tetragonal KLaSn2O6 (#121) / HSE06@PBE / theoretical band gap 2.91 eV
half-Heusler ThPtSn / SCAN / theoretical band gap 0.71 eV
monoclinic CdZnNb2S7 (#5), +1.5% isotropic strain within the (001) plane / PBE0@PBE / theoretical band gap 2.29 eV
trigonal InGa3S4 (#156), using the InGa3Se4 cell parameters / PBE+D4 / theoretical band gap 0.69 eV
monoclinic ScBiO3 (#8) / r²SCAN / theoretical band gap 2.42 eV
rhombohedral InGaSeTe (#160), biaxially strained by +1.5% in the (0001) plane, cell otherwise fixed / B3LYP (remark: doubtful: the step to a band edge, which was taken from another method's bands, may not hold here) / theoretical band gap 0.39 eV
hexagonal Al2B2N3Sb (#187) / LAK / theoretical band gap 0.00 eV
monoclinic GeSi2N4 (#9), uniaxially strained by +0.8% along [100] / PBEsol+D3(BJ) / theoretical band gap 3.16 eV
FeCo2Ni (P4/mmm), +2% uniaxial strain along [100] / LDA / theoretical band gap 0.00 eV
Ca2OF2 (Cmmm) / PBE+D3 / theoretical band gap 2.93 eV
orthorhombic TaVS5 (#25), shear strain of +1.5% between the [100] and [010] directions / r2SCAN+D3(BJ)-ATM / theoretical band gap 0.00 eV
cubic Mg2AuAg (#225), +1.5% isotropic strain within the (111) plane / LDA / theoretical band gap 0.00 eV
monoclinic Sn2Si3 (#12), shear strain of +3.6% between the [001] and [010] directions / LDA (remark: doubtful: the gap is so narrow that the bands may be crossed or inverted) / theoretical band gap 0.09 eV
cubic TlAlO2 (#227) / GGA-PBEsol / theoretical band gap 2.17 eV
monoclinic SnGeSb4S8 (#8) / HSE06@PBE / theoretical band gap 0.68 eV
tetragonal NaLaPb2O6 (#121) / mBJ / theoretical band gap 0.52 eV
trigonal HfGeSi2O8 (#156), at 4.5 GPa / BLYP / theoretical band gap 4.46 eV
orthorhombic Cd3Se2Te (#36) / r²SCAN / theoretical band gap 1.12 eV
rhombohedral InGaNAs (#160), +2.4% isotropic strain within the (0001) plane / r²SCAN / theoretical band gap 0.00 eV
delafossite copper indium oxide (#166) / HSE / theoretical band gap 1.52 eV
monoclinic Ti2P2As3I3 (#8), +3% strain along [010], no Poisson relaxation / PBE+D3(BJ) / theoretical band gap 0.00 eV
SnSi5Ge6 (Cm), -2.4% uniaxial strain along [100] / HSE06@PBE / theoretical band gap 0.59 eV
cubic In4SbP3 (#215), biaxially strained by +2.4% in the (001) plane, cell otherwise fixed / LDA / theoretical band gap 0.00 eV
YCrO3 (Pnma), spins ferromagnetic / HSE / theoretical band gap 3.96 eV
trigonal HfMoS2Te2 (#156) / optB88-vdW / theoretical band gap 0.00 eV
CuS2 (Pa-3), -3% uniaxial strain along [111], other dimensions held / LDA / theoretical band gap 0.00 eV; vs experiment: unstrained CuS2 (Pa-3): band gap 0 eV (a metal, no gap)
triclinic Pt2SSe3 (#2) / GGA-PBE / theoretical band gap 0.00 eV
trigonal Zn8S7Se (#156) / GGA-PBE / theoretical band gap 1.66 eV
ZrSi4C3Ge2 (R3m) / GGA-PBEsol / theoretical band gap 0.00 eV
zinc telluride / HSE06@PBE / theoretical band gap 1.91 eV; vs experiment: band gap 2.39 eV (2 K)
trigonal Au8TeS3Se4 (#156) / LDA / theoretical band gap 0.00 eV
cubic tungstia, +3% isotropic strain within the (001) plane / PBE0@PBE / theoretical band gap 2.60 eV; vs experiment: unstrained WO3 (monoclinic I (γ-WO3), P21/c): band gap 2.79 eV (powder, sheet-like crystals, mainly {002} facets)